orthorhombic AgScSrTe$_3$ (#63) was studied in PBEsol, where its atomic volume equals 27.9 Å³/atom.

Nb2Sn3S7Se3 (Cm) was studied in rev-vdW-DF2, where its atomic volume equals 23.5 Å³/atom.

orthorhombic AuNb$_2$Ta$_3$ (#65) was studied in HSEsol, where its atomic volume equals 17.3 Å³/atom.

IrNi2Sb6 (P-31m) was studied in SevenNet-l3i5 (machine-learned potential) (remark: doubtful: it relaxed to a cell whose proportions differ from the given one's by over 8%), where its atomic volume equals 22.2 Å³/atom.

monoclinic BeHg$_8$MgS$_4$Se$_6$ (#5) was studied in r2SCAN, where its atomic volume equals 26.4 Å³/atom.

Within r2SCAN, tetragonal HgO$_2$Rb$_2$ (#139) is found to have an atomic volume of 24.4 Å³/atom. Experiment gives it a volume of 24.20 Å³/atom (diffraction).

Within r2SCAN, SrZnIn2Sn (I4mm) is found to have an atomic volume of 26.6 Å³/atom.

Within HSE06, rhombohedral H$_3$Lu$_3$Se$_2$Te (#155) is found to have an atomic volume of 16.6 Å³/atom.

GaSiO3 (P-31m) was studied in r2SCAN, where its atomic volume equals 11.5 Å³/atom.

monoclinic BiGdO$_2$S (#8) was studied in PBEsol, where its atomic volume equals 19.8 Å³/atom.

orthorhombic HfO$_8$TiZr$_2$ (#21) was studied in PBEsol, where its atomic volume equals 13.4 Å³/atom.

Within r2SCAN, monoclinic Ge$_3$Mg$_8$O$_{16}$Si (#6) is found to have an atomic volume of 10.7 Å³/atom.

triclinic Ag$_3$CuS$_8$Sn$_2$Zn$_2$ (#1) was studied in r²SCAN+SOC, where its atomic volume equals 22.2 Å³/atom.

orthorhombic AgHfKS$_3$ (#63) was studied in r2SCAN, where its atomic volume equals 22.8 Å³/atom.

TaIr2 (I41/amd) was studied in PET-OMat-S (machine-learned potential), where its atomic volume equals 15.5 Å³/atom.

Sr4Pd8Bi3Sb (Fmm2) was studied in r2SCAN, where its atomic volume equals 24.4 Å³/atom.

Within HSE06, orthorhombic Br$_2$Cs$_2$F$_2$I$_2$Ru (#69) is found to have an atomic volume of 37.2 Å³/atom.

Within r2SCAN, monoclinic AlIn$_4$P$_4$Sb (#8) is found to have an atomic volume of 26.4 Å³/atom.

orthorhombic Mo$_2$Si$_6$W (#69) was studied in r2SCAN, where its atomic volume equals 13.4 Å³/atom.

Within SevenNet-0 (machine-learned potential), Ba4MnCuSi6 (Fmm2) (remark: not the ground state) is found to have an atomic volume of 25.8 Å³/atom.

Within Stillinger-Weber (force field), Cd5Se3Te2 (I-4m2) is found to have an atomic volume of 30.1 Å³/atom.

Within r2SCAN, hexagonal CuMgSb (#186) is found to have an atomic volume of 19.5 Å³/atom. Experiment gives CuMgSb (F-43m) a volume of 19.55 Å³/atom (diffraction).

Rb4Al2InGa3 (Cm) was studied in HSE06, where its atomic volume equals 32.1 Å³/atom.

Heusler TiCo2Al (Fm-3m) was studied in PBEsol, where its atomic volume equals 11.9 Å³/atom.